Simulation summary

Formula & Symmetry & System & Method & Remark & Result & experiment \\
\hline
Ca$_2$Pt$_2$Cd & Immm & - & PBEsol & - & formation enthalpy -0.79 eV/atom & - \\
MgZn3Hg2TeSSe4 & Cm & 1 + 1 superlattice & PET-OMAD-S (machine-learned potential) & - & Voigt–Reuss–Hill shear modulus 18.01 GPa; VRH-averaged elastic modulus E 48.56 GPa; maximum phonon frequency at Γ (simulation cell) 348.5 cm^-1; Poisson's ratio (Voigt–Reuss–Hill average) 0.348; longitudinal sound velocity v$_l$ (polycrystalline) 3.588 km s⁻¹; isotropic aggregate V$_S$ 1.732 km s⁻¹ & - \\
CaMgSbI & - & freestanding sheet, parallel bilayer, I-on-Sb stacking & HSEsol & - & calculated smallest valence-to-conduction band gap at the same k-point 2.733 eV & - \\
TaVPd & P2$_1$/m & superlattice with a 2 + 2 repeat & AM05 & doubtful: it includes the strain energy of another functional's geometry & formation enthalpy -0.19 eV/atom & - \\
CaBeSbH & P3m1 & - & HSE06 & - & calculated bandgap 1.86 eV & - \\
MgZnC & R-3m & 4 + 4 superlattice & PBEsol & - & formation enthalpy 0.45 eV/atom & - \\
Ti2FeIr & Fm-3m & - & optPBE-vdW & - & DOS within ~0.4 eV of E$_F$ 0.717 states/eV per atom; spin polarisation near the Fermi level 41.41 %; maximum site-projected spin moment 1.280 μB; magnetocrystalline anisotropy energy (MAE, easy axis positive) 0.000 meV atom⁻¹; MAE per unit volume (positive for easy-axis anisotropy) 0.000 MJ/m³; orbital magnetic moment of the most magnetic element 0.010 μB & - \\
Sb$_3$TeS & P2/m & superlattice with a 1 + 1 repeat & PET-OMat-S (machine-learned potential) & - & K$_0$ 40 GPa & - \\
Mg$_2$YGe$_2$ & I4/mmm & - & HLE17 & - & DOS within ~0.4 eV of E$_F$ 0.418 states/eV per atom & - \\
MgCd$_2$Al & Cmcm & - & PET-OMAD-S (machine-learned potential) & - & Voigt–Reuss–Hill shear modulus 10.93 GPa; VRH-averaged elastic modulus E 30.77 GPa; maximum phonon frequency at Γ (simulation cell) 246.5 cm^-1; Poisson's ratio (Voigt–Reuss–Hill average) 0.408; longitudinal sound velocity v$_l$ (polycrystalline) 3.497 km s⁻¹; isotropic aggregate V$_S$ 1.381 km s⁻¹ & - \\
Sr2CeZrN4 & P2/c & 2 + 2 superlattice & HSE06 & - & calculated bandgap 1.67 eV & - \\
Mn$_2$SSe$_2$ & - & freestanding sheet, parallel-stacked bilayer, Se on top of Se & rVV10 & - & net magnetization 1.55 μ_B/atom & - \\
MoP & P6$_3$/mmc & - & HSE06 & - & calculated bandgap 0.00 eV & MoP (P-6m2): band gap 0 eV (a metal, no gap) \\
Ni$_3$GeTe$_2$ & - & freestanding sheet, bilayer, 180° twist, Te on top of Te & HSE06+D3(BJ) & - & DOS within ~0.2 eV of E$_F$ 0.365 states/eV per atom & - \\
Pt₂TeSeS₂ & P3m1 & (1+1) SL & RPA@r2SCAN & - & formation enthalpy -0.39 eV/atom & - \\
Mg$_2$Ag$_2$AsP & P4/nmm & superlattice with a 2 + 2 repeat & r2SCAN & - & volume 18.3 Å3/atom & - \\
SrMgPH & P-6m2 & - & PBEsol & - & volume 18.0 Å3/atom & - \\
CdZn$_5$Se$_3$S$_3$ & R3 & superlattice with a 2 + 2 repeat & GLLB-SC & - & hole conductivity effective mass (directional harmonic mean) 0.398 m₀ & - \\
La$_2$Y$_2$Mg$_2$AlGa & P4mm & superlattice with a 1 + 1 repeat & PET-OMat-S (machine-learned potential) & - & Voigt–Reuss–Hill shear modulus 22.30 GPa; VRH-averaged elastic modulus E 56.88 GPa; elastic stiffness coefficient c$_{11}$ 88.97 GPa; elastic stiffness coefficient c$_{12}$ 7.11 GPa; elastic stiffness coefficient c$_{13}$ 35.91 GPa; elastic stiffness coefficient c$_{33}$ 47.55 GPa & - \\
Cu$_2$AlGaS$_4$ & I$\bar{4}$ & superlattice with a 1 + 1 repeat & PBEsol & - & median of the energy distribution of optical transitions 5.398 eV & - \\
V$_2$CoNiSi$_2$ & P$\bar{3}$m1 & superlattice with a 2 + 2 repeat & PBEsol & - & volume 11.6 Å3/atom & - \\
In2Se & R-3m & - & HSE06 & - & volume 27.9 Å3/atom & - \\
Mo4IrRhCo2 & P4/nmm & 2 + 2 superlattice & PBEsol & - & DOS within ~0.4 eV of E$_F$ 0.717 states/eV per atom; Voigt–Reuss–Hill shear modulus 143.8 GPa; VRH-averaged elastic modulus E 371.9 GPa; Poisson's ratio (Voigt–Reuss–Hill average) 0.293; longitudinal sound velocity v$_l$ (polycrystalline) 6.328 km s⁻¹; isotropic aggregate V$_S$ 3.426 km s⁻¹ & - \\
NaCuClI & P3m1 & - & AFQMC & - & atomization energy per atom 3.010 eV/atom & - \\